Crystal	Space group	Method	Volume [Å³ per atom]	measured
Dion–Jacobson layered perovskite CsBa2Ta3O10	-	r²SCANh	15.5	-
spinel cadmium aluminate	-	r²SCAN0	10.3	-
LaGeH	#62	r2SCAN meta-GGA	18.4	-
W2OsB2	Pnnm	r2SCAN meta-GGA	11.2	-
AgTe3	Im-3m	r2SCAN meta-GGA	28.6	AgTe3 (R3m): volume 28.44 Å³/atom (diffraction)
CeAs	Fm-3m	r2SCAN meta-GGA	28.2	volume 27.82 Å³/atom (diffraction)
Sr3Nb2O7	P42/mnm	r2SCAN meta-GGA	14.0	-
MnSbSe2Cl	#12	r2SCAN meta-GGA	25.4	-